- ReO3 (space group P6/mmm): r2SCAN+SOC theoretical band-gap energy 0.0 eV; vs expt.: ReO3 (Pm-3m): band gap 0 eV (a metal, no gap)
- Fe₂Co₂Pt₄Ni₅ (space group Cm, monoclinic): r²SCAN mass per unit volume 13.31 g/cc, ⟨d_NN⟩ 2.486 Å, a-axis length 13.37 Å, lattice constant b 3.636 Å, unit-cell edge length c 9.453 Å, conventional unit-cell parameter β 134.9 °
- NbIr3Ga2 (space group P4/mmm), at 5 GPa: PBEsol incompressibility 287 GPa
- BaRh₃Zn₂ (space group P6/mmm, hexagonal), -1.2% biaxial strain parallel to (0001): r2SCAN+SOC E_strained − E_unstrained 3.314 meV atom⁻¹, avg. in-plane stress (+ = tension) -2.467 GPa
- CI₃F₃Si (space group C2/m, monoclinic), at 1.5 GPa: HSE06+D3 a-axis length 12.26 Å, lattice constant b 10.13 Å, unit-cell edge length c 6.726 Å, mass per unit volume 3.852 g/cc, ⟨d_NN⟩ 1.817 Å, minimum first-shell coordination distance d_min of I 2.392 Å
- La₂ScTe (space group R-3m, rhombohedral): r²SCAN mass per unit volume 5.458 g/cc, ⟨d_NN⟩ 3.278 Å, a-axis length 4.132 Å, unit-cell edge length c 27.80 Å, average Sc-site bond length (6 nearest neighbors) 3.424 Å
- Cu₃ZnAl₂ (space group Immm, orthorhombic): AM05 (remark: doubtful: it includes the strain energy of another functional's geometry) formation energy from the elements -0.2 eV atom⁻¹
- MgIn₂HfO₆ (space group R-3, rhombohedral): PBEsol volume 12 Å³/atom
- Cu4CoSn2S7 (space group C2): r²SCAN (remark: not the ground state) volume 20 Å³/atom
- beta-Mn2V2O7 (space group C2/m), -2.4% biaxial strain in the (001) plane: GAM (remark: without LO-TO splitting) highest-frequency Γ mode without LO–TO splitting 837 cm-1
- Mn₂Pt₃Pd₃ (space group P1, triclinic): PBEsol magnetization M 0.0 μ_B/atom
- NbWMoTe₆ (space group Cm, monoclinic): rVV10 formation energy from the elements -0.2 eV atom⁻¹
- VFeCoNi (space group Pmmm): PBEsol+SOC (remark: doubtful) magnetization M 0.4 μ_B/atom
- Pb₂Cd₄Se₃Te₃ (space group Cm, monoclinic): r²SCAN volume 33 Å³/atom
- Hf₃TaSe₈ (space group R-3m, rhombohedral): PBEsol density of states N(E) averaged over approximately E_F ± 0.4 eV 0.296 states/eV per atom
- BaCaNH (space group P6₃mc, hexagonal), under uniaxial strain of +1.2% in the [0001] direction: vdW-DF-cx theoretical direct gap E_g,dir 1.879 eV
- HfRh₂P₂ (space group P-3m1, trigonal), in the unit cell of HfCo₂P₂: rMS-RPBEl density of states N(E) averaged over approximately E_F ± 0.2 eV 0.426 states/eV per atom
- CoAu₄Cu₃ (space group P3m1, trigonal): EAM (force field) incompressibility 150 GPa
- In2CS (space group P-4m2): rVV10 direction-averaged hole mass m_h (harmonic mean) 0.118 mₑ
- alpha-tin selenide (space group Pnma, orthorhombic), strained +2.4% in shear between [100] and [010]: GAM m_e* 0.19 mₑ
- La₅Ag₄Cd (space group P4/mmm, tetragonal): AM05 (remark: doubtful: it includes the strain energy of another functional's geometry) formation energy from the elements -0.2 eV atom⁻¹
- Na2CaHfTe4 (space group P2/m), +1% biaxial strain in the (010) plane: r²SCAN E_strained − E_unstrained 1.213 meV atom⁻¹, avg. in-plane stress (+ = tension) 0.624 GPa
- RuPt₅ (space group C2/m, monoclinic), at 16 GPa: r²SCAN density of states N(E) averaged over approximately E_F ± 0.2 eV 1.297 states/eV per atom, isotropic shear modulus μ (Hill approximation) 120.3 GPa, modulus of elasticity (Hill average) 325.2 GPa, VRH Poisson's ratio 0.352, longitudinal acoustic velocity (polycrystalline average) 5.015 km/s, polycrystalline shear wave velocity 2.399 km/s
- CdHg₂Zn₂Se₅ (space group R3m, rhombohedral): HSE06 volume 27 Å³/atom